DFT results

MN15 run on ordered Mg0.25Zn0.75O in P-43m finished: computed band gap = 4.78 eV; vs experiment: Mg0.25Zn0.75O (alloy, wurtzite, P63mc): band gap = 3.8 eV (film, 300 K, optical absorption)
r²SCAN run on Al2SiGeTe6 in Cm finished: computed band gap = 1.41 eV
GGA-PBEsol run on InAl2N3 in P-3m1, +1% uniaxial strain along [1-100] finished: computed band gap = 2.42 eV
optB86b-vdW run on SrPdO3 in C2/m, +2% biaxial strain in the (010) plane finished: computed band gap = 1.30 eV
HSE run on MgPb2S2Se in I4/mmm, at 4 GPa finished: computed band gap = 1.44 eV
HSE06+D3(BJ) run on tantalum disulfide in R-3m, -0.8% biaxial strain in the (0001) plane finished: computed band gap = 0.00 eV
r2SCAN0 run on GaAsS4 in I-4, at 3 GPa finished: computed band gap = 3.41 eV
GGA-PBEsol run on TiNiGe in Pnma, +1% uniaxial strain along [010] finished: computed band gap = 0.00 eV
HSE run on Cu2GaBS4 in I-4, +4.5% uniaxial strain along [100] finished: computed band gap = 2.95 eV
PBE0 run on zinc-blende InSb in F-43m finished: computed band gap = 0.91 eV; vs experiment: band gap = 0.17 eV (zincblende, 300 K)
HSE12s run on ScCuIn in F-43m, on the lattice of ScZnIn finished: computed band gap = 0.00 eV
HSE run on Na2HfAs2 in P-3m1, on the lattice of Na2ThAs2 finished: computed band gap = 0.77 eV